Simulation summary

| crystal | space group | case | functional | remark | volume [Å^3/atom] | expt. |
|---|---|---|---|---|---|---|
| orthorhombic GeO8Si2Sn | Imm2, orthorhombic | - | MACE-MPA-0+D3(BJ) (machine-learned potential) | - | 9 | - |
| MoPtSi | F-43m | - | DFT (LDA) | - | 17 | - |
| rhombohedral Al3As5Ga2 | R3m, rhombohedral | - | DFT-PBEsol | - | 23 | - |
| cubic Cl6Cs2InLi | Fm-3m, cubic | - | CHGNet 0.3.0 (machine-learned potential) | - | 29 | Cl6Cs2InLi (R-3m): volume 28.02 Å³/atom (diffraction) |
| orthorhombic AgCuNiSn | Pmn21, orthorhombic | - | DFT-PBE | - | 15 | - |
| TiV3Co4Si4 | Pm | +1.6% uniaxial strain along [100] | DFT-PBEsol | - | 12 | - |
| monoclinic Mn3O8Ru | Pm, monoclinic | - | MACE-MPA-0 (machine-learned potential) | not the ground state | 11 | - |
| orthorhombic C3PbSi2 | Imm2, orthorhombic | uniaxial strain ∥ [010]: +0.8% | DFT-PBE | - | 13 | - |
| tetragonal Mn2OSe | P-4m2, tetragonal | under biaxial strain of +2% in the (001) plane | PET-OMat-S (machine-learned potential) | - | 19 | - |
| CuPt-type GaInP2 | - | under biaxial strain of +1.5% in the (0001) plane | DFT-PBE | - | 24 | - |
| CoMo | Pm-3m | - | PET-OMat-S (machine-learned potential) | - | 13 | - |
| MnNi3 | P-6m2 | - | DFT-r2SCAN | doubtful | 12 | MnNi3 (Pm-3m): volume 11.60 Å³/atom (diffraction) |
| tetragonal GeMo2Si7W2 | P4mm, tetragonal | under biaxial strain of -2.4% in the (001) plane | DFT-r2SCAN | - | 13 | - |
| monoclinic B8CrMo | C2/m, monoclinic | uniaxial strain ∥ [010]: +0.8% | PET-OMat-S (machine-learned potential) | - | 8 | - |
| monoclinic Co10NiPd5 | Pm, monoclinic | uniaxial strain ∥ [001]: -1% | DFT-PBEsol | - | 12 | - |
| cubic GdRh2 | Fd-3m, cubic | - | DFT-PBEsol | - | 17 | - |